LDA run on trigonal ZrSe2 [P-3m1] finished: volume = 23 Å³/atom
PET-OMat-S (machine-learned potential) run on FeCoB [Amm2], +1.5% uniaxial strain along [100] finished: volume = 9 Å³/atom
PBE run on HfTi3Si4 [Pm] finished: volume = 16 Å³/atom
MS2 run on cubic Ga4C [Pm-3m] finished: volume = 16 Å³/atom
PBEsol run on SiVN2F2 [Pm] finished: volume = 13 Å³/atom
PBE run on monoclinic MgZn3O4 [Cm] finished: volume = 12 Å³/atom
r2SCAN run on CsCl-type ScPt finished: volume = 18 Å³/atom; vs experiment: volume 17.45 Å³/atom (diffraction)
PBEsol run on tetragonal WMoO6 [P4mm] finished: volume = 14 Å³/atom